When CdSnGe₂O₇ [C2] (-0.8% biaxial strain in the (001) plane) is calculated with r2SCAN+rVV10, the me* is 0.27 m0. When clausthalite (lead selenide) (-3% uniaxial strain along [111], other dimensions held) is calculated with DFT (PBE), the average nearest-neighbor distance is 3.078 angstrom, the shortest Se–neighbor distance in the first coordination shell is 3.078 angstrom and the largest Se–ligand distance in the first coordination shell is 3.078 angstrom. When an atomically thin sheet of ZrSnSe₄ (on the lattice of ZrTiSe4) is calculated with DFT (PBEsol), the D(E) averaged from about 0.2 eV below to about 0.2 eV above EF is 0.202 states/eV per atom. We ran DFT (PBEsol) on CdHgTe2 [P3m1] (-1% biaxial strain in the (0001) plane) and found that its mean atomic volume is 33.8 A^3/atom. When In₃SbPAs [P3m1] is calculated with PET-OMAD-S+D3(BJ) (machine-learned potential), the c44 is 18.74 GPa, the polycrystalline Poisson's ratio ν (Hill average) is 0.325, the estimated Vickers hardness (empirical correlation) is 3.303 GPa, the speed of sound (longitudinal, polycrystalline) is 3.883 km s⁻¹, the shear sound speed (polycrystalline) is 1.977 km s⁻¹ and the Debye characteristic temperature from elastic data is 216.4 K. When hexagonal diamond silicon is calculated with MACE-MPA-0 (machine-learned potential), the mean atomic volume is 20.6 A^3/atom. As measured, Si (Fd-3m) has a volume of 20.02 Å³/atom (298 K, diffraction). We ran DFT (PBE) on MnZnO2 [Pmc21] and found that its mean atomic volume is 13.0 A^3/atom. We ran PET-OMAD-S (machine-learned potential) on zincblende cobalt mononitride (-3.6% uniaxial strain along [111]) and found that its mean atomic volume is 9.2 A^3/atom. We ran PBE+D3(BJ) on Sb₂Te [P4/nmm] and found that its D(E) averaged from about 0.2 eV below to about 0.2 eV above EF is 0.510 states/eV per atom. When MgSiN2 [R3m] is calculated with DFT (PBE) (remark: without LO-TO splitting), the highest phonon wavenumber at q = 0 (without LO–TO splitting) is 1031 1/cm. As measured, MgSiN2 (wurtzite-derived orthorhombic, Pna21) has a highest zone-centre phonon of 1026 cm⁻¹ (powder, Raman). We ran DFT-LDA on SnSi5 [P3m1] and found that its bulk modulus K is 84 GPa. We ran PET-OMat-S (machine-learned potential) on BAlAsSb [R3m] and found that its mean atomic volume is 21.2 A^3/atom.